formula & space group & system & functional & remark & result & measured \\
\hline
tetragonal As2 Ba1 Mn2 & I4/mmm, #139 & - & AM05 & in its own antiferromagnetic order & magnetization M 0.00 Bohr magnetons per atom & - \\
NaB3O5 & P21/c & - & optB86b-vdW & - & a-axis length 8.869 Å; lattice constant b 11.133 Å; unit cell dimension c 12.125 Å; lattice angle β 89.78 degrees & - \\
orthorhombic N8 Si5 Sr2 & Pmn2$_{1}$, #31 & structure from r2SCAN relaxation & G0W0@PBE & - & calculated minimum direct band gap 4.90 eV & band gap 4.68 eV (orthorhombic, powder, diffuse reflection spectroscopy) \\
scheelite ZrGeO$_{4}$ & - & - & r2SCAN+rVV10 & - & enthalpy of formation -2.88 eV/atom & - \\
BaMnF4 & Cmc21 & - & revPBE & - & enthalpy of formation -3.04 eV/atom & - \\
GdIr2 & Fd-3m & - & rVV10 & - & spin magnetic moment of Gd 6.98 μ_B & - \\
monoclinic Cu$_{2}$SnS$_{3}$ & - & - & B3LYP & - & volume 21.5 Å³ per atom & volume 20.11 Å³/atom (diffraction) \\
cubic TaN & - & - & BEEF-vdW & - & volume 10.8 Å³ per atom & TaN (P6/mmm): volume 11.28 Å³/atom (diffraction) \\
α-Fe$_{2}$O$_{3}$ & R$\bar{3}$c, #167 & - & PBE+D3 & - & volume 9.9 Å³ per atom & volume 10.06 Å³/atom (diffraction) \\
rocksalt EuSe & Fm$\bar{3}$m, #225 & - & BLYP & - & volume 30.6 Å³ per atom & volume 29.66 Å³/atom (diffraction) \\
monoclinic Al1 I3 & P2$_{1}$/c, #14 & - & AM05 & it relaxed far from the starting structure & enthalpy of formation -0.64 eV/atom & formation enthalpy -313.8 kJ/mol (298 K) \\
D022 TaPd3 & I4/mmm & - & vdW-DF3-opt2 & - & a-axis length 3.899 Å; unit cell dimension c 8.002 Å & a = 3.89 Å (TiAl3 type (DO22)) \\